Calculated properties

crystal	symmetry	case	functional	result	measured
tetragonal Ni₂RuAgC	P4/mmm	on the lattice of MgRuNi2C	DFT (r2SCAN)	elastic Debye temperature θ_D 453.9 K; spin polarization near the Fermi level -17.11 %	-
cubic TaKO₃	-	-	DFT (r2SCAN)	mean atomic volume 12.7 Å³ per atom	volume = 12.69 Å³/atom (298 K, diffraction)